Computed values

| formula | symmetry | theory | remark | maximum zone-center phonon frequency (no LO-TO splitting) [cm^-1] | measured |
|---|---|---|---|---|---|
| Au2BrF | I41md | r2SCAN+D3(BJ)-ATM | without LO-TO splitting | 399 | - |
| 2H-WSe2 | P63/mmc | rev-vdW-DF2 | without LO-TO splitting | 300 | highest zone-centre phonon = 310 cm⁻¹ (resonant Raman scattering) |